{"formula": "Hf2Co", "sg": "I4/mcm", "xc": "DFT (r2SCAN)", "B0 [GPa]": 131}
{"formula": "La2ZnO4", "sg": "Cmce", "xc": "DFT (r2SCAN)", "B0 [GPa]": 135}
{"formula": "olivine-type Mg2SiSe4", "xc": "r2SCAN+rVV10", "B0 [GPa]": 51}
{"formula": "BaMn(AsO4)2", "sg": "C2/m", "xc": "r2SCAN+U", "B0 [GPa]": 66}
{"formula": "Mn5As4", "sg": "Cmc21", "xc": "DFT (r2SCAN)", "B0 [GPa]": 70}
{"formula": "CaMg2Au4", "sg": "I4/mmm", "xc": "DFT (r2SCAN)", "B0 [GPa]": 85}
{"formula": "tetragonal TlInTe2", "xc": "DFT (r2SCAN)", "B0 [GPa]": 23, "lab value": "bulk modulus = 19.4 GPa (tetragonal TlSe-type (B37), powder, high-pressure synchrotron XRD)"}
{"formula": "Pd4Si", "sg": "Cmmm", "xc": "DFT (r2SCAN)", "B0 [GPa]": 175, "lab value": "Pd4Si (amorphous): bulk modulus = 182 GPa (298 K, metallic glass, derived from measured elastic constants)"}
{"formula": "Bi2GeTe4", "sg": "R3m", "xc": "r2SCAN+rVV10", "B0 [GPa]": 31}
{"formula": "Zr4Co7Si6", "sg": "Im-3m", "xc": "DFT (r2SCAN)", "B0 [GPa]": 189}
{"formula": "Cs2Sb4S7", "sg": "C2/c", "xc": "r2SCAN+rVV10", "B0 [GPa]": 20}
{"formula": "Li3ZnNb4O12", "sg": "P1", "xc": "DFT (r2SCAN)", "B0 [GPa]": 150}
{"formula": "Zn2SiS4", "sg": "I-42m", "xc": "DFT (r2SCAN)", "B0 [GPa]": 51}
{"formula": "Ni11NbO8(BO3)4", "sg": "Pm", "xc": "r2SCAN+U", "B0 [GPa]": 171}
{"formula": "RbCuHfTe3", "sg": "P21/m", "xc": "DFT (r2SCAN)", "B0 [GPa]": 26}
{"formula": "NbAu3", "sg": "P4/mmm", "xc": "r2SCAN+rVV10", "B0 [GPa]": 178}